* niccolite (nickel arsenide): PW91 mean atomic volume 15 A^3/atom [measured: volume 14.07 Å³/atom (diffraction)]
* AlB$_{3}$As$_{4}$ (#12): r²SCAN+D3(BJ) E$_{form}$ 0.0 eV atom⁻¹
* K$_{4}$SrSe$_{2}$F$_{2}$ (#123), +1.2% uniaxial strain along [001]: PBE0@PBE calculated energy band gap 2.9 eV
* NiAs-type CrTe (P63/mmc): DFT (PBEsol) lowest zone-center optical phonon frequency (negative if imaginary) 126.6 cm⁻¹